First-principles data

PBEsol run on Sn2CGe [Pmm2, No. 25] (remark: doubtful: it relaxed to a cell whose proportions differ from the given one's by over 8%) finished: density of states within about 0.2 eV of the Fermi level = 0.295 states/eV per atom
PBEsol run on CsCl-type MnHg [Pm-3m] (remark: not the ground state) finished: volume = 17 Å³ per atom; vs lab value: volume 18.38 Å³/atom (diffraction)
PET-MAD-S 1.6 (machine-learned potential) run on PtBi2 [P31m], +2.4% biaxial strain in the (0001) plane finished: energy relative to the unstrained cell = 4.952 meV/atom, mean in-plane stress, positive in tension = 1.004 GPa
PBE run on Y3Si6N11 [P4bm, No. 100], +2% uniaxial strain along [001] finished: lattice constant a = 9.934 Å, lattice constant c = 4.986 Å, density = 3.978 g/cm³, mean distance to the nearest neighbour = 1.826 Å, shortest distance from N to its first shell of neighbours = 1.689 Å, longest distance from N to its first shell of neighbours = 1.782 Å
PBE+D3(BJ) run on MoSSe [P-3m1, No. 164] finished: volume = 18 Å³ per atom
r2SCAN run on GaCoCdO4 [Pnma, No. 62] finished: magnetic moment = 0.0 μB per atom
r2SCAN run on Ti2CoMn3O8 [I212121, No. 24] finished: magnetic moment = 0.1 μB per atom
B3LYP run on NaI [Pm-3m] finished: calculated band gap = 3.6 eV; vs lab value: NaI (Fm-3m): band gap 5.8 eV
MACE-MPA-0 (machine-learned potential) run on ordered Ga0.2Al0.8P [Imm2, No. 44] finished: elastic Debye temperature = 489.6 K
PBEsol run on NbTiI6 [Fm-3m, No. 225], at 1 GPa finished: magnetic moment = 0.0 μB per atom
PBE run on HCdOBr [P63mc, No. 186], on the lattice of HCdOCl finished: mean distance to the nearest neighbour = 1.752 Å, mean distance from the Br site to its 6 nearest neighbours = 2.795 Å
PBE run on Ni2CoSi6 [P-3m1, No. 164] finished: volume = 13 Å³ per atom
PBE run on orthorhombic GeSe finished: calculated smallest direct gap = 0.889 eV; vs lab value: smallest direct gap 1.15 eV (single crystal, room-temperature absorption)
PBEsol run on ZrRu2CaO6 [R32, No. 155] finished: density = 6.577 g/cm³, mean distance to the nearest neighbour = 2.033 Å, lattice constant a = 5.611 Å, lattice constant c = 11.93 Å, mean distance from the Ru site to its 6 nearest neighbours = 2.018 Å
HSE06 run on ordered In0.75Ga0.25Se0.5S0.5 [P3m1, No. 156], +3% biaxial strain in the (0001) plane (remark: doubtful: the step to a band edge, which was taken from another method's bands, may not hold here) finished: calculated smallest direct gap = 0.818 eV
revTPSS run on ZrTaSi2 [Pmc21] finished: density of states within about 0.2 eV of the Fermi level = 0.412 states/eV per atom